1. Cu1 F1 Sr1 Te1 [P4/nmm, no. 129]: DFT-PBEsol cell parameter a 4.202 angstrom, c-axis lattice parameter 9.053 angstrom, volumetric mass density 6.186 g cm⁻³, avg. NN distance r$_{NN}$ 2.563 angstrom [experiment: a = 4.247, c = 9.2 Å (diffraction cell quoted from ICSD entry 183708)]